Computed values

* LiY2CuTe4 in P3m1: HSE06 hybrid DFT computed least direct gap 2.32 eV
* monoclinic Co<sub>2</sub>Nb<sub>4</sub>O<sub>13</sub> in C2/m: r²SCAN+U formation energy -2.5 eV/atom
* tetragonal CaCu<sub>2</sub>P<sub>2</sub> in I4/mmm: r2SCAN meta-GGA density 4.90 g/cm³, energy above competing phases 20 meV/atom, cohesive energy 3.98 eV/atom, states at Fermi level 0.25 per eV per atom
* tetragonal Cs<sub>2</sub>MnCl<sub>4</sub> in I4/mmm: DFT (PBE) largest atomic moment 4.30 μB, magnetisation 0.00 T, lead of parallel spins over the best other order -63 meV per magnetic atom; vs measured: ordered moment = 4.9 μB (α (low-temperature, K2NiF4 type), for Mn, 4.2 K, neutron diffraction)
* orthorhombic OsAsTe in Fdd2: r2SCAN meta-GGA energy above competing phases 25 meV/atom
* CsCl-type MgPd, compare: elements: DFT (PBEsol) volume in PBEsol 15.52 Å³ per atom, formation energy in PBEsol -0.699 eV per atom; vs measured: volume = 15.19 Å³/atom (diffraction)
* pyrochlore Lu<sub>2</sub>Hf<sub>2</sub>O<sub>7</sub> in Fd-3m: r2SCAN meta-GGA net magnetic moment 0.0 μB/atom
* tetragonal Mn<sub>2</sub>Ni<sub>3</sub>P<sub>3</sub> in I4/mmm: r²SCAN+rVV10 net magnetic moment 0.0 μB/atom
* CuCd(OH)4 in P21: r²SCAN+rVV10 density 4.68 g/cm³, energy above competing phases 33 meV/atom, cohesive energy 3.66 eV/atom
* tetragonal Eu<sub>8</sub>Bi<sub>4</sub>H<sub>2</sub>O in I4/mmm: r²SCAN+rVV10 largest atomic moment 6.84 μB, magnetisation 1.60 T, size of the spin polarisation at Fermi level 100 %, lead of parallel spins over the best other order 4 meV per magnetic atom
* rhombohedral HgGa<sub>4</sub>P<sub>4</sub>Se in R3m: HSE06 hybrid DFT computed band gap 1.6 eV
* monoclinic W<sub>4</sub>Si<sub>8</sub>N<sub>16</sub>Se<sub>3</sub> in Pc: r²SCAN+rVV10 formation energy -1.0 eV/atom
* rhombohedral EuO(OH) in R3m: r²SCAN+rVV10 formation energy -2.4 eV/atom
* trigonal SrCo<sub>2</sub>PtO<sub>6</sub> in P312: r²SCAN+U volume 13 Å³/atom
* CdPO3F in R-3: r²SCAN+rVV10 net magnetic moment 0.0 μB/atom
* RbAsO2 in Pbcm: DD-r²SCANH with spin-orbit coupling excess of the least direct gap over the band gap by DD-r2SCANH 0.00 eV